Simulation summary

HfNbO4 (P21/m) by RPBE → density of states within about 0.4 eV of the Fermi energy 0.354 states/eV per atom
potassium tellurite (K<sub>2</sub>TeO<sub>3</sub>) (P-3, trigonal) by DFT (PBEsol) → min. optical phonon freq. at Γ (imag. as negative) 69.00 1/cm, mean high-frequency relative permittivity 2.910, isotropically averaged refractive index n(λ → ∞) 1.706
Ta2O5 (Pmmn) by DFT (PBE) → cell volume per atom 14 A^3/atom [measured: Ta2O5 (Pmmm): volume 12.73 Å³/atom (diffraction)]
titanium dioxide (TiO<sub>2</sub>), nanosheet by DFT (PBE) → electron affinity 5.6 eV
Ta<sub>3</sub>Ge<sub>4</sub>Si<sub>2</sub> (C2, monoclinic), strained +1.5% in shear between [010] and [001] by PET-OMat-S (machine-learned potential) → energy relative to the unstrained structure 1.041 meV per atom, τ 1.443 GPa
2H-indium arsenide, strained +2.25% in shear between [1-100] and [11-20] by DFT (PBEsol) (remark: without LO-TO splitting) → highest-frequency Γ mode without LO–TO splitting 213 1/cm [measured: InAs (P63mc): highest zone-centre phonon 217.2 cm⁻¹ (nanostructure, 78 K, Raman scattering)]
Ti<sub>2</sub>Se<sub>3</sub>S<sub>3</sub>, nanosheet, fixed Hf<sub>2</sub>Se<sub>3</sub>S<sub>3</sub> cell by r2SCANh (remark: doubtful: the step to a band edge, which was taken from another method's bands, may not hold here) → IP 5.9 eV
YLuN2 (P4/mmm) by LAK → formation energy from the elements -2.0 eV atom⁻¹
rhombohedral BiAlO<sub>3</sub> by SevenNet-l3i5 (machine-learned potential) → cell volume per atom 11 A^3/atom
GaSBr (Pmmn), -3.6% uniaxial strain along [010], other dimensions held by HSE06@PBE → calculated band gap 2.1 eV
ZrTiN<sub>2</sub> (R-3m, rhombohedral), (0001) biaxial strain, ε = -1% by PET-OMat-S (machine-learned potential) → cell volume per atom 11 A^3/atom
Hg<sub>4</sub>S<sub>2</sub>SeTe (Pmmm, orthorhombic) by SevenNet-0 (machine-learned potential) → cell volume per atom 25 A^3/atom
CdSc2Se4, sheet, on the lattice of MgSc2Se4 by DFT (PBE) → IP 5.5 eV
Sn<sub>3</sub>Ge<sub>3</sub>N<sub>8</sub> (R-3m, rhombohedral) by PBE+D3(BJ) (remark: doubtful: it includes the strain energy of another functional's geometry) → formation energy from the elements 0.0 eV atom⁻¹
Ge<sub>5</sub>Si<sub>7</sub> (Cm, monoclinic), (001) biaxial strain, ε = -0.5% by HSE06@PBE → calculated direct band gap 1.267 eV
TiSiC<sub>2</sub> (P3m1, trigonal), (0001) biaxial strain, ε = -1% by DFT (r2SCAN) → energy relative to the unstrained structure 2.845 meV per atom, average of the two in-plane principal stresses (tension taken as positive) -3.531 GPa